Computed values

Crystal & Symmetry & Case & Theory & Remark & Result & measured \\
\hline
lacunar spinel V4GaSe8 & F-43m & (001) surface, 10.0 Å film & HSE06 hybrid DFT & doubtful: the cells may differ in a second way, such as a distortion that only some of them made, so their differences needn't come from the stated change & calculated band-gap energy 1.35 eV & bulk V4GaSe8 (cubic lacunar spinel, F-43m): band gap 0.17 eV (single crystal, 300 K, infrared reflectivity) \\
YCo$_{3}$NiSn$_{6}$ & Cm & - & MACE-MPA-0 (machine-learned potential) & - & bulk modulus 96 GPa & - \\